C10H12Br6N4O (Fdd2): calculated and measured properties

Volume
- calculated, r²SCAN+rVV10: 13.65 Å³/atom
- measured: 14.04 Å³/atom (293 K, diffraction)